Simulation summary

Formula & Space group & System & Functional & Remark & Result & experiment \\
\hline
AsCd$_{2}$O$_{7}$V & C2/m & C2/m ordered phase, 100% dissimilar pairs & SevenNet-0 (machine-learned potential) & - & B$_{0}$ 85 GPa & - \\
2H-CuGaO2 & P63/mmc & - & DFT-PBEsol & without LO-TO splitting & highest optical phonon frequency at Γ 749 1/cm & CuGaO2 (rhombohedral delafossite, R-3m): highest zone-centre phonon = 729 cm⁻¹ (Raman spectroscopy) \\
AgAuPd$_{2}$Sn$_{2}$ & P3m1 & - & DFT-PBEsol & - & ΔH$_{f}$ -0.3 eV per atom & - \\
WAl & P-6m2 & - & DFT-PBE & - & lowest zone-center optical phonon frequency (negative if imaginary) 178.5 1/cm & - \\
TiTa2NbO8 & Cmmm & at 4 GPa & revPBE & - & DOS near E$_{F}$ (about ±0.4 eV) 0.537 states/eV per atom & - \\
wurtzite CdS & P6$_{3}$mc & (0001) biaxial strain, ε = -2.4% & GW (G0W0@PBE) & - & theoretical direct band gap 1.768 eV & unstrained CdS (P63mc): band gap = 2.42 eV \\
NaCl-type ClCs & - & - & DFT-PBE & - & static relative permittivity 6 & ClCs (Pm-3m): static permittivity = 7.2 (infrared reflectivity oscillator fit) \\
ordered Cd$_{0.5}$Zn$_{0.5}$Se & P3m1 & under uniaxial strain of -3% in the [1$\bar{1}$00] direction, other dimensions fixed & DFT-PBEsol & - & average nearest-neighbor distance 2.469 angstrom; shortest bond length from Cd to its first coordination sphere 2.579 angstrom; longest Cd–neighbour distance in the first coordination sphere 2.603 angstrom & - \\
Cu$_{2}$GaO$_{4}$Sc & P$\bar{3}$m1 & - & DFT-PBE & - & density 5.161 g/cm^3; average nearest-neighbor distance 1.911 angstrom; length of lattice vector a 3.139 angstrom; lattice constant c 11.53 angstrom; average distance from the Sc site to its 6 nearest neighbors 2.104 angstrom & - \\
Ag$_{5}$HfSn$_{2}$ & Pmm2 & - & PET-OMat-S (machine-learned potential) & - & mean atomic volume 20 Å³ per atom & - \\
ordered Cd$_{0.5}$Zn$_{0.5}$Te & P3m1 & - & DFT (LDA) & without LO-TO splitting & highest optical phonon frequency at Γ 187 1/cm & - \\
ordered Sc$_{0.25}$In$_{0.25}$Al$_{0.5}$N & Pm & fixed ScGaAl$_{2}$N$_{4}$ cell & hybrid DFT (HSE06) & - & theoretical band gap 3.8 eV & - \\
cubic CsF$_{3}$Pb & Pm$\bar{3}$m & (001) biaxial strain, ε = +1.5% & DFT (LDA) & - & strain energy 3.944 meV atom⁻¹; average in-plane stress (σ$_{xx}$ + σ$_{yy}$)/2 (tensile > 0) 1.893 GPa & - \\
CoNiSi$_{6}$V & I4mm & - & DFT-PBE & - & DOS near E$_{F}$ (about ±0.2 eV) 0.304 states/eV per atom & - \\
HIKLi & P4mm & +3% biaxial strain parallel to (100), zero out-of-plane strain & GW (G0W0@PBE) & - & theoretical direct band gap 5.621 eV & - \\
ordered Si$_{0.5}$Sn$_{0.25}$Ge$_{0.25}$ & P31m & (0001) biaxial strain, ε = -3% & SevenNet-0 (machine-learned potential) & - & mean atomic volume 24 Å³ per atom & - \\
MoSi$_{6}$W$_{2}$ & C2/m & (010) biaxial strain, ε = +0.5% & DFT (r2SCAN) & without LO-TO splitting & highest optical phonon frequency at Γ 446 1/cm & - \\
La$_{2}$O$_{7}$TaY & Cmmm & - & DFT-PBE & - & density 6.653 g/cm^3; average nearest-neighbor distance 2.163 angstrom; length of lattice vector a 7.576 angstrom; length of lattice vector b 11.07 angstrom; lattice constant c 3.928 angstrom; average distance from the Y site to its 8 nearest neighbors 2.532 angstrom & - \\
ordered Ga$_{0.8}$In$_{0.2}$P$_{0.8}$As$_{0.2}$ & R3m & - & DFT-PBEsol & - & CBM effective mass 0.10 m_e & - \\
Fe$_{3}$Mo$_{3}$Si$_{6}$Zr & Cmm2 & at a pressure of 15 GPa & DFT-PBE & not the ground state & DOS near E$_{F}$ (about ±0.4 eV) 0.665 states/eV per atom; spin polarization near the Fermi level -6.94 %; largest atomic spin magnetic moment 1.755 Bohr magnetons & - \\
Gd$_{3}$Ge$_{5}$Hg$_{6}$ & Pmmn & - & PBE+U & - & ΔH$_{f}$ -0.2 eV per atom & - \\
Al$_{2}$C$_{4}$Mo$_{3}$Ti$_{3}$ & P$\bar{3}$m1 & - & DFT-PBE & - & DOS near E$_{F}$ (about ±0.4 eV) 0.402 states/eV per atom & - \\
HfNb$_{3}$O$_{8}$ & Cmmm & -0.8% uniaxial strain parallel to [100] & MACE-MPA-0 (machine-learned potential) & - & mean atomic volume 12 Å³ per atom & - \\
rhombohedral BiFeO3 & R3c & - & LDA+U & - & theoretical direct band gap 2.237 eV & - \\
karrooite (MgO$_{5}$Ti$_{2}$) & Cmcm & (001) biaxial strain, ε = +1% & DFT-PBE & - & mean atomic volume 12 Å³ per atom & unstrained MgO5Ti2 (Cmcm): volume = 11.37 Å³/atom (diffraction) \\
ZnSiN2 & P-6m2 & - & DFT (r2SCAN) & - & length of lattice vector a 3.310 angstrom; lattice constant c 4.210 angstrom; density 5.050 g/cm^3; average nearest-neighbor distance 1.911 angstrom & - \\
SrCaTi2O6 & P4/mmm & - & PBE+U & doubtful & hole conductivity effective mass (directional harmonic mean) 1.121 m_e & - \\
P$_{2}$PtZn & R3m & - & DFT-PBEsol & - & ΔH$_{f}$ -0.1 eV per atom & - \\
wurtzite CdTe & - & - & PBE0 & - & theoretical band gap 2.0 eV & CdTe (P63mc): band gap = 1.47 eV (film, UV-Vis absorption) \\
ordered Ga$_{0.75}$Al$_{0.25}$Sb & Amm2 & at a pressure of 1.5 GPa & PET-MAD-S 1.6+D3(BJ) (machine-learned potential) & - & mean atomic volume 28 Å³ per atom & - \\
ordered W$_{0.25}$Mo$_{0.75}$O$_{3}$ & Pm & under uniaxial strain of +2.4% in the [100] direction, other dimensions fixed & rev-vdW-DF2 & - & hole conductivity effective mass (directional harmonic mean) 1.847 m_e; strain energy 3.386 meV atom⁻¹; uniaxial stress (+ tensile, − compressive) 3.697 GPa & - \\
ordered GaTe$_{0.5}$Se$_{0.5}$ & P3m1 & - & DFT (LDA) & - & Hill shear modulus 19.38 GPa; Young's modulus (Voigt–Reuss–Hill average) 48.04 GPa; single-crystal elastic constant C11 88.71 GPa; single-crystal elastic constant C12 25.33 GPa; single-crystal elastic constant C13 13.57 GPa & - \\